compound, symmetry, system, method, remark, result, experiment
Ra2AuInO4, "P4/mmm, tetragonal", -, DFT-HSE06, -, lowest zone-centre optic mode frequency (negative when imaginary) 57.55 1/cm, -
YNbO4, "F-43m, cubic", -, vdW-DF3-opt1, -, atomic volume 32.0 A^3/atom, YNbO4 (C2/c): volume 12.36 Å³/atom (diffraction)
CuHg2AlS4, "I-4, tetragonal", -, PET-MAD-S 1.6 (machine-learned potential), -, formation enthalpy -0.61 eV per atom, -
Cd5HgZn2S8, "P3m1, trigonal", -, DFT-r2SCAN, -, calculated smallest valence-to-conduction band gap at the same k-point 1.122 eV, -
Fe2Co, "I4/mmm, tetragonal", P = 12 GPa, DFT-r2SCAN, -, lowest zone-centre optic mode frequency (negative when imaginary) 268.6 1/cm, -
AlInAsBi, "Pmm2, orthorhombic", -, DFT (LDA), -, formation enthalpy -0.07 eV per atom, -
AuPdSn, "F-43m, cubic", -, N12, -, lowest zone-centre optic mode frequency (negative when imaginary) 107.4 1/cm, -
ZrTiTa2Mo6, "Amm2, orthorhombic", -, DFT (LDA), doubtful: it includes the strain energy of another functional's geometry, formation enthalpy -0.03 eV per atom, -
CdS, "P63mc, hexagonal", P = 3 GPa, Stillinger-Weber (force field), -, atomic volume 23.7 A^3/atom, CdS (F-43m) at ambient pressure: volume 24.81 Å³/atom (diffraction)
Sc6TaVO2, "Fm-3m, cubic", -, DFT-PBEsol, -, B0 108 GPa, -
LaAgZn2, "R3m, rhombohedral", -, rSCAN, -, electronic DOS in a window of about ±0.2 eV centered on the Fermi energy 0.818 states/eV per atom; mean carrier speed at the Fermi energy 3.776 10⁵ m/s, -
RbBC, "P63/mmc, hexagonal", -, PET-OMAD-S (machine-learned potential), without LO-TO splitting, highest optical phonon frequency at Γ 856 1/cm, -
karelianite (V2O3), -, +1% (11-20) biaxial strain, PET-OMat-S (machine-learned potential), doubtful: it relaxed to a cell whose proportions differ from the given one's by over 8%; without LO-TO splitting, highest optical phonon frequency at Γ 649 1/cm, -
ScRhNiLi, "F-43m, cubic", -, DFT-PBEsol, -, atomic volume 13.7 A^3/atom, -
NbRhPb, "F-43m, cubic", -, PET-OMat-S (machine-learned potential), -, modulus of rigidity (Hill average) 50.96 GPa; Hill-averaged Young's modulus 136.9 GPa; elastic stiffness constant C11 212.5 GPa; elastic stiffness constant C12 111.8 GPa; elastic stiffness constant C44 51.39 GPa; VRH Poisson's ratio 0.343, -
Ca2GaSbO6, "I4/m, tetragonal", -, DFT-r2SCAN, -, static εr 22.5, -